Computed values

When bismuth orthophosphate (BiPO₄) (Cmcm) (+2.25% (010) biaxial strain) is calculated with PET-OMat-S (machine-learned potential), the volume is 14 Å³ per atom. Experiment gives unstrained BiPO4 (P21/m) a volume of 13.44 Å³/atom (diffraction). We ran PBE on CaF2-type nickel disilicide (-1.2% (001) biaxial strain) and found that its volume is 13 Å³ per atom. In the lab, unstrained NiSi2 (Fm-3m) shows a volume of 13.17 Å³/atom (diffraction).